We ran r2SCAN meta-GGA on CsRbFe2O4 (space group I-4, #82) and found that its computed direct gap E_g^dir is 2.82 eV.
When α-quartz-type GaAsO4 (space group P3121) is calculated with r2SCAN meta-GGA, the computed direct gap E_g^dir is 4.21 eV.
We ran HSEsol on Ba2CuO2Br (space group R-3m) and found that its computed direct gap E_g^dir is 3.80 eV, its crystallographic density D_x is 4.94 g/cm3 and its energy relative to competing phases is -49 meV/atom.
We ran HSE06 hybrid DFT on K2MgSbI (space group P4/nmm, #129) and found that its computed direct gap E_g^dir is 1.83 eV.
When Hg-1212 (Ba2CaCu2HgO6) is calculated with r2SCAN meta-GGA, the computed direct gap E_g^dir is 1.17 eV.
When Ba2SnSb2S6 (space group P-3) is calculated with HSE06 hybrid DFT, the computed direct gap E_g^dir is 2.58 eV.
When PbSiO3 (space group I-4, #82) is calculated with r2SCAN meta-GGA, the computed direct gap E_g^dir is 3.96 eV.
We ran DFT (PBE) on SmSiO2N (space group P4/mmm, #123) (remark: 4f levels left out) and found that its computed direct gap E_g^dir is 1.76 eV.
We ran HSE06 hybrid DFT on HgCdSiTe4 (space group I-4, #82) and found that its computed direct gap E_g^dir is 1.35 eV.
We ran HSE06 hybrid DFT on InRh2I7 (space group Fdd2) and found that its computed direct gap E_g^dir is 1.05 eV.
We ran HSE06 hybrid DFT on spinel MgAl2S4 and found that its computed direct gap E_g^dir is 3.55 eV, its crystallographic density D_x is 2.61 g/cm3 and its energy relative to competing phases is 13 meV/atom. As measured, MgAl2S4 (Pnma) has a band gap of 4.14 eV (single crystal, 300 K, optical energy gap).
When CdTe (space group P6_422, #181) is calculated with HSE06 hybrid DFT, the computed direct gap E_g^dir is 1.08 eV. Experiment gives CdTe (cubic, F-43m) a band gap of 1.45 eV.
We ran HSE06 hybrid DFT on Cs2PdBi2 (space group Cmcm, #63) and found that its computed direct gap E_g^dir is 1.25 eV.
We ran HSE06 hybrid DFT on CsBi2F7 (space group Fm-3m) and found that its computed direct gap E_g^dir is 2.39 eV.
When Lu2CuPS2 (space group C2, #5) is calculated with HSE06 hybrid DFT, the computed direct gap E_g^dir is 1.00 eV.
We ran HSE06 hybrid DFT on KSbF6 (space group P312) and found that its computed direct gap E_g^dir is 8.03 eV, its crystallographic density D_x is 2.84 g/cm3 and its energy relative to competing phases is 8 meV/atom. In experiments on KSbF6 (cubic, Ia-3), the density is 3.457 g/cm³.